Calculated properties

| compound | symmetry | functional | result | experimental value |
|---|---|---|---|---|
| monoclinic Sn$_{2}$ZrSiGe$_{4}$ | Pm, No. 6 | r²SCAN | crystal density 4.939 g/cc; mean nearest-neighbour distance 2.547 Å; lattice parameter a 7.076 Å; cell length b 4.196 Å; c 7.330 Å; ∠(a, c) of the conventional cell 90.91 degrees | - |
| tetragonal NiIn$_{2}$O$_{4}$ | I4/mmm, No. 139 | r²SCAN | crystal density 7.294 g/cc; mean nearest-neighbour distance 1.971 Å; lattice parameter a 3.760 Å | - |
| cubic Ni$_{2}$P | Fm-3m, No. 225 | GGA-PBEsol | crystal density 7.061 g/cc; mean nearest-neighbour distance 2.246 Å; lattice parameter a 5.187 Å; avg. NN distance at the Ni site (4 neighbors) 2.246 Å | Ni2P (P-62m): density = 7.33 g/cm³ (300 K) |
| cubic SiPb | Fm-3m, No. 225 | GGA-PBE | crystal density 7.756 g/cc; mean nearest-neighbour distance 2.931 Å; lattice parameter a 5.863 Å; avg. NN distance at the Pb site (6 neighbors) 2.931 Å | - |
| monoclinic InTe | C2/m, No. 12 | PBE+D3(BJ) | crystal density 6.592 g/cc; mean nearest-neighbour distance 2.880 Å; lattice parameter a 12.38 Å; cell length b 4.455 Å; c 4.718 Å; ∠(a, c) of the conventional cell 110.1 degrees | InTe (I4/mcm): density = 6.29 g/cm³ (298 K) |
| GaBNSb | Pmn21 | r²SCAN | crystal density 6.052 g/cc; mean nearest-neighbour distance 1.852 Å; lattice parameter a 3.474 Å; cell length b 5.965 Å; c 5.728 Å; avg. NN distance at the Sb site (3 neighbors) 2.266 Å | - |
| orthorhombic ZrSiO$_{4}$ | Pmmm, No. 47 | GGA-PBE | crystal density 4.689 g/cc; mean nearest-neighbour distance 1.912 Å; lattice parameter a 2.992 Å; cell length b 6.519 Å; c 6.658 Å; avg. NN distance at the Zr site (6 neighbors) 2.050 Å | ZrSiO4 (phase not stated): density = 4.69 g/cm³ |
| wurtzite GaAs | - | GGA-PBE | crystal density 5.062 g/cc; mean nearest-neighbour distance 2.485 Å; lattice parameter a 4.052 Å; c 6.675 Å; avg. NN distance at the Ga site (4 neighbors) 2.488 Å | a = 3.989, c = 6.564 Å (powder); GaAs (F-43m): density = 5.3161 g/cm³ (298 K, given as specific gravity) |
| tetragonal HfS$_{2}$ | P4$_{2}$/nmc, No. 137 | GGA-PBE | crystal density 6.567 g/cc; mean nearest-neighbour distance 2.528 Å; lattice parameter a 4.374 Å; c 6.412 Å; avg. NN distance at the S site (2 neighbors) 2.528 Å | HfS2 (P-3m1): density = 6.03 g/cm³ |
| hexagonal KAu$_{5}$ | P6/mmm, No. 191 | DFT-LDA | crystal density 14.10 g/cc; mean nearest-neighbour distance 2.828 Å; lattice parameter a 5.599 Å; c 4.442 Å; avg. NN distance at the K site (18 neighbors) 3.460 Å | a = 5.663, c = 4.483 Å (diffraction) |
| Cd3Be2S5 | R3m | GGA-PBE | crystal density 4.044 g/cc; mean nearest-neighbour distance 2.290 Å; lattice parameter a 3.870 Å; c 48.96 Å; avg. NN distance at the Be site (4 neighbors) 2.252 Å | - |
| tetragonal PbCaHf$_{2}$O$_{6}$ | P4/mmm, No. 123 | GGA-PBEsol | crystal density 8.532 g/cc; mean nearest-neighbour distance 2.208 Å; lattice parameter a 5.777 Å; c 4.084 Å; avg. NN distance at the Pb site (12 neighbors) 2.908 Å | - |